compound  space group  system  functional  remark  result  measured
cubic Pd1 Rh3  Pm-3m  -  revPBE  doubtful: it includes the strain energy of another functional's geometry  energy of mixing from Pd and Rh in the Fm-3m structure 93.05 meV/atom  -
trigonal C1 N1 Ti1 V1  P3m1  -  PBEsol  -  longitudinal speed of sound in a polycrystal 9.338 km/s; transverse speed of sound in a polycrystal 5.211 km/s; elastic Debye temperature 821.1 K  -
AgAlTe2  I-42d  -  PET-OMAD-S (machine-learned potential)  -  shear modulus (Hill average) 16.31 GPa; Young's modulus (Hill average) 43.90 GPa; elastic constant C11 62.77 GPa; elastic constant C12 40.91 GPa; elastic constant C13 40.56 GPa; elastic constant C33 58.17 GPa  -
tetragonal Br4 K2 Pt1  P4/mmm  (001) plane strained biaxially by +2%, remaining dimensions unchanged  LAK  doubtful  hole mass (harmonic mean over directions) 2.374 m_e  -
tetragonal B1 In1 N2  P-4m2  -  PET-OMat-S (machine-learned potential)  without LO-TO splitting  top optical phonon 869 cm⁻¹  -
monoclinic As1 Ba2 Bi3 Mg4  Cm  -  PET-OMAD-S (machine-learned potential)  -  energy of formation -0.7 eV per atom  -
cubic Ge1 Pt1 Zr1  F-43m  (111) biaxial strain, ε = +2%  PBE0@PBE  -  computed smallest direct gap 2.908 eV  -
rhombohedral LaAlO₃  -  under 12 GPa  SCAN  -  volume 10 Å³ per atom  LaAlO3 (R-3c) at ambient pressure: volume 11.05 Å³/atom (diffraction)
Be2C  Fm-3m  -1.5% biaxial strain in the (001) plane  PET-OMat-S (machine-learned potential)  -  mean lattice thermal conductivity at 300 K 123.4 W/(m K); lattice thermal conductivity across the c axis at 300 K 121.8 W/(m K); lattice thermal conductivity along the c axis at 300 K 126.7 W/(m K); mean lattice thermal conductivity at 300 K with a single isotope of each element 125.4 W/(m K)  unstrained Be2C (CaF2 type, Fm-3m): thermal conductivity 21 W/(m K); unstrained Be2C (cubic, Fm-3m): thermal conductivity 21 W/(m K) (293 K)
zinc-blende AlP  F-43m  (001) biaxial strain, ε = -1.5%  GFN1-xTB (tight binding)  -  volume 21 Å³ per atom  -
dolomite CaMgC₂O₆  R-3  (0001) plane strained biaxially by -3%, remaining dimensions unchanged  r2SCAN  doubtful  hole mass (harmonic mean over directions) 3.646 m_e  -
zircon-type ScPO4  I41/amd  -  PET-OMAD-S (machine-learned potential)  -  bulk modulus 158 GPa  -
rorisite (CaFCl)  -  under 6 GPa  r2SCAN  -  computed smallest direct gap 6.187 eV  -
trigonal Ge1 Si3  P3m1  [0001] axis strained uniaxially by -1%  PBE  -  mean electron mass 0.28 electron masses  -
A15 Mo3Al  Pm-3n  -  AM05  -  density of states within about 0.2 eV of the Fermi level 0.420 states/eV per atom  -
tetragonal Mo1 W2  I4/mmm  -  PET-OMAD-S (machine-learned potential)  -  bulk modulus 285 GPa  -